Computed values

GGA-PBEsol run on body-centered cubic elemental rubidium finished: DOS within ~0.2 eV of EF = 0.891 states/eV per atom, average Fermi velocity = 7.336 10⁵ m/s, Hill shear modulus = 0.95 GPa, E_VRH = 2.57 GPa, elastic modulus C11 = 3.36 GPa, elastic modulus C12 = 2.82 GPa [experimental value: shear modulus 0.91 GPa (bcc, 298 K, annealed), Young's modulus 2.4 GPa (bcc, 298 K), C11 3 GPa (bcc, 298 K), C12 2.44 GPa (bcc)]
HSEsol+SOC run on Pb₂Zr₃HfAs₂ in P3̄m1, P-3m1 order with 17% unlike pairs finished: calculated band-gap energy = 0.00 eV
GGA-PBEsol run on V₂MgO₅ in Cmcm finished: DOS within ~0.4 eV of EF = 0.491 states/eV per atom, spin polarisation of the electronic states near the Fermi level = 92.69 %, largest local spin magnetic moment μ_spin = 1.020 μ_B
LDA run on AuAgRb₂H₆ in I4/mmm finished: hole effective mass mh* harmonically averaged over directions = 0.298 m₀
r²SCAN run on IrTaO₄ in Pmn2₁ finished: E_f = -1.99 eV atom⁻¹
PBEsol+DMFT run on NbLi₃S₃Se in R3m finished: long-time d-shell moment in the paramagnet (maximum over sites) = 0.061 μ_B, largest instantaneous d-shell moment m_inst = 1.658 μ_B
GFN1-xTB (tight binding) run on B₂AsP in P4̄m2 finished: polycrystalline transverse sound velocity = 5.581 km s⁻¹, θD^el = 788.3 K
mBEEF run on α-CdUO₄ finished: hole effective mass mh* harmonically averaged over directions = 1.434 m₀
HSE03 run on Pt₄Co₂Fe₃Mn in Pmm2 finished: calculated band-gap energy = 0.00 eV
r²SCAN run on IrFe₃ in P6₃/mmc, +3% biaxial strain in the (0001) plane, other dimensions held finished: calculated band-gap energy = 0.00 eV
GAM run on VMoB2 in Cm finished: DOS within ~0.4 eV of EF = 0.449 states/eV per atom
SevenNet-l3i5+D3(BJ) (machine-learned potential) run on AgNCO in P2₁/m finished: average volume per atom = 14.4 Å^3/atom [experimental value: volume 14.89 Å³/atom (diffraction)]
r²SCAN run on Ti₃Fe₄Si in Im3̄m finished: DOS within ~0.2 eV of EF = 0.102 states/eV per atom
revTPSS run on W₂SeTe₃ in Pm, +2.25% biaxial strain in the (001) plane finished: DOS within ~0.2 eV of EF = 0.234 states/eV per atom
HSE06 run on InPtSr in Pnma finished: DOS within ~0.4 eV of EF = 0.434 states/eV per atom
rSCAN run on NiCo₃ in P6̄m2 finished: net spin moment = 1.47 μ_B/atom
TASK run on zinc metasilicate in Pnma finished: strong optical absorption onset E_onset at 10 μm⁻¹ = 7.360 eV, R(589 nm) = 7.912 %, optical constant n at 589 nm = 1.783, imaginary part of the refractive index at 589 nm = 0.000, optical constant n at 193 nm = 2.012, imaginary part of the refractive index at 193 nm = 0.008 [experimental value: ZnSiO3 (amorphous): refractive index 1.65 (at 589 nm)]
GGA-PBEsol run on Na4TeO5 in I4, +0.5% biaxial strain in the (110) plane finished: average volume per atom = 13.0 Å^3/atom [experimental value: unstrained Na4TeO5 (P-1): volume 11.88 Å³/atom (diffraction)]
LDA run on Hg₄CdSe₂Te₃ in I4̄m2 finished: average volume per atom = 30.5 Å^3/atom
GW (G0W0@r2SCAN) run on delafossite ScCuO2 in R-3m, +4.5% biaxial strain in the (0001) plane finished: calculated band-gap energy = 3.37 eV [experimental value: unstrained ScCuO2 (3-layer polytype, R-3m): optical gap 3.88 eV (powder, UV-vis absorption spectra)]
GGA-PBEsol run on Mg3SnPb2As3Sb3 in Cm finished: Hill shear modulus = 12.04 GPa, E_VRH = 32.57 GPa, Poisson's ratio (Hill) = 0.352, longitudinal wave velocity of the polycrystalline aggregate = 3.159 km s⁻¹, polycrystalline transverse sound velocity = 1.508 km s⁻¹, θD^el = 160.3 K
GGA-PBEsol run on MgCr3VS8 in R3m (remark: doubtful: the gap is so narrow that the bands may be crossed or inverted) finished: calculated band-gap energy = 0.07 eV
HSE06+D3 run on AsNO2F6 in C2/m, at 1 GPa finished: calculated band-gap energy = 6.08 eV
SevenNet-0 (machine-learned potential) run on LaYSiN2O2 in P3m1 finished: average volume per atom = 16.9 Å^3/atom
SG4 run on AlSeCl₇ in P1 (remark: doubtful: it includes the strain energy of another functional's geometry) finished: E_f = -0.84 eV atom⁻¹
LDA run on MgHgS2 in P3m1 finished: average volume per atom = 23.6 Å^3/atom
HSE06 run on Cd₃BeMg₂Te₆ in P3m1, -0.5% biaxial strain in the (0001) plane finished: electron effective mass m* = 0.15 m₀
PBEsol+D3 run on CdSe in R-3m, on the lattice of CdTe finished: calculated band-gap energy = 0.36 eV [experimental value: unstrained CdSe (phase not stated): band gap 1.74 eV (bulk, direct)]
rev-vdW-DF2 run on 2H-niobium(IV) sulfide finished: DOS within ~0.2 eV of EF = 0.917 states/eV per atom
HSE06+D3(BJ) run on SnWMo₂S₈ in Amm2 (remark: doubtful: it includes the strain energy of another functional's geometry) finished: E_f = -0.55 eV atom⁻¹
evGW@r2SCAN run on Ca₂CdPBi in Cmc2₁ finished: calculated band-gap energy = 1.27 eV
HSE06+D3 run on CHN₅O₃ in Cc, -1.6% uniaxial strain along [001] finished: a-axis length = 8.022 Å, b-axis length = 9.238 Å, unit cell dimension c = 6.213 Å, theoretical density = 1.921 g cm⁻³, avg. NN distance rNN = 1.221 Å, shortest O nearest-neighbour distance = 1.014 Å [experimental value: CHN5O3 (Cc): a = 7.995, b = 9.14, c = 6.227 Å (single crystal, 173 K, single-crystal X-ray diffraction, on the paper's own axes)]